Simulation summary

GGA-PBEsol run on Ag2Sn3PbAs6 (space group P1) finished: E_form = 0.1 eV/atom
optPBE-vdW run on copper hafnium telluride (Cu2HfTe3) (space group #11) (remark: doubtful: the gap is so narrow that the bands may be crossed or inverted) finished: computed lowest direct band-gap energy E_dir = 0.114 eV
HSE run on Sc4AsS4 (space group #12) finished: DOS within ~0.2 eV of EF = 0.212 states/eV per atom
PET-OMat-S (machine-learned potential) run on HfVPd10 (space group C2/m) finished: Voigt–Reuss–Hill shear modulus = 66.25 GPa, E_VRH = 175.4 GPa, Poisson's ratio from the Hill-averaged bulk and shear moduli = 0.324, polycrystalline P-wave velocity = 4.678 km/s, transverse elastic wave velocity in the polycrystal = 2.389 km/s, elastic-constant Debye temperature TD = 320.1 K
HSE run on Ta3MoN2 (space group P3m1) finished: volume = 13 A^3/atom
PET-OMAD-S (machine-learned potential) run on Cu2SiSe3 (space group #36) finished: volume = 20 A^3/atom
evGW0@r2SCAN run on Rb2CdGeSe4 (space group #82), in the unit cell of K2CdGeSe4 finished: computed lowest direct band-gap energy E_dir = 3.352 eV, median energy of optical transitions = 7.142 eV
GGA-PBEsol run on cobalt copper oxide (CoCuO4) (space group #65) finished: DOS within ~0.2 eV of EF = 0.698 states/eV per atom, spin polarization near EF = -14.56 %, maximum atom-resolved spin moment = 0.924 Bohr magnetons
PET-OMAD-S (machine-learned potential) run on GaIn4AsSb4 (space group #160), uniaxially strained by +1.5% along [0001] finished: volume = 32 A^3/atom
r²SCAN run on CaIrO3-type Ga2O3 (space group Cmcm), on the lattice of Mn2O3 finished: computed lowest direct band-gap energy E_dir = 1.839 eV [measured: unstrained Ga2O3 (β, C2/m): smallest direct gap = 4.9 eV (ARPES)]
HSE run on strontium titanium hydride (SrTiH4) (space group #166), pressure: 2 GPa finished: computed bandgap = 0.0 eV
GGA-PBEsol run on uranium iridium carbide (U2IrC2) (space group #139) finished: theoretical density = 15.82 g/cm^3, ⟨dNN⟩ = 2.165 angstrom, lattice constant a = 3.439 angstrom, c-axis lattice parameter = 12.29 angstrom, average of the 2 shortest interatomic distances from the Ir site = 2.100 angstrom [measured: a = 3.48, c = 12.482 Å (diffraction)]
r²SCAN run on Sr3SiO (space group #62), -1.2% biaxial strain parallel to (001) finished: maximum distance from Si to its first-shell neighbors = 3.535 angstrom, perpendicular strain ε⊥ along the (001) normal = 0.765 %
HSE12s run on Ag2HgSiSe3Te (space group #8), +0.75% biaxial strain parallel to (010) finished: computed lowest direct band-gap energy E_dir = 0.923 eV
HSE run on zirconium titanate (space group #119) (remark: doubtful: it includes the strain energy of another functional's geometry) finished: E_form = -3.4 eV/atom [measured: ZrTiO4 (Pbcn): formation enthalpy = -3.4964 eV/atom (298 K)]
r²SCAN run on ZrRuIr2 intermetallic (space group #123) finished: DOS within ~0.2 eV of EF = 1.007 states/eV per atom, average Fermi velocity = 4.400 10⁵ m/s, Voigt–Reuss–Hill shear modulus = 133.2 GPa, E_VRH = 344.0 GPa, elastic stiffness c11 = 374.9 GPa, elastic stiffness c12 = 223.5 GPa
GGA-PBEsol run on indium chromium oxide (In2CrO6) (space group #121), in the unit cell of In2MoO6 finished: bulk modulus K = 112 GPa
GLLB-SC run on beta-cristobalite SiO2 (space group I-42d), +2.25% shear strain between [100] and [001] finished: conduction-band effective mass = 0.60 m_0 [measured: SiO2 (amorphous): electron mass = 0.5 m_e (film, tunnelling effective mass, thermally grown thin oxide, Fowler-Nordheim tunnelling)]
r2SCAN+rVV10 run on BaPtGe2 (space group R-3m) finished: E_form = -0.8 eV/atom
r²SCAN run on fergusonite LuNbO4 (space group C2/c), -2% uniaxial strain along [010] (remark: doubtful) finished: conduction-band effective mass = 1.82 m_0
GGA-PBEsol run on NiAsO2 (space group #1), magnetic moments reversed on every other (110) plane finished: maximum atom-resolved spin moment = 1.175 Bohr magnetons, energy with respect to the ferromagnetically initialized state = -30.16 meV per Ni atom
HSE run on SnC9Si2 (space group #115), uniaxially strained by +1.2% along [110] (remark: doubtful) finished: computed bandgap = 0.5 eV
WC run on K2MnGeF6 (space group R-3), -1% biaxial strain in the (0001) plane finished: magnetic moment = 0.5 μB/atom
HSE run on CuPTe3 (space group #136), -2.25% biaxial strain parallel to (001) finished: DOS within ~0.4 eV of EF = 0.293 states/eV per atom
TASK run on silicon(IV) selenide (space group #122), pressure: 6 GPa finished: conduction-band effective mass = 0.37 m_0
HSE run on zinc monoxide (space group #186) finished: volume = 12 A^3/atom
GFN1-xTB (tight binding) run on boron monophosphide (space group #194) (remark: doubtful) finished: conduction-band effective mass = 0.26 m_0 [measured: BP (zincblende, F-43m): electron mass = 0.67 m_e (300 K)]
r²SCAN run on CaSc2O4 (space group Pnma), +1.8% shear strain between [100] and [010] finished: ⟨dNN⟩ = 2.140 angstrom, d_min(Sc–first shell) = 2.061 angstrom, maximum distance from Sc to its first-shell neighbors = 2.184 angstrom
LDA run on strontium palladium arsenide (Sr2Pd4As3) (space group #119), pressure: 6 GPa finished: computed bandgap = 0.0 eV
mTASK run on carbon bisulfide (space group #62) finished: directionally averaged hole effective mass (harmonic mean) = 1.828 m_0
GGA-PBEsol run on Ba3CaTi4O10 (space group I4/mmm), on the lattice of Ba3EuTi4O10 finished: elastic stiffness c33 = 160.7 GPa, elastic stiffness c44 = 62.58 GPa, Poisson's ratio from the Hill-averaged bulk and shear moduli = 0.287, polycrystalline P-wave velocity = 6.370 km/s, transverse elastic wave velocity in the polycrystal = 3.482 km/s, elastic-constant Debye temperature TD = 482.6 K
HSE run on K4AuI2Cl (space group P-1) finished: computed lowest direct band-gap energy E_dir = 3.577 eV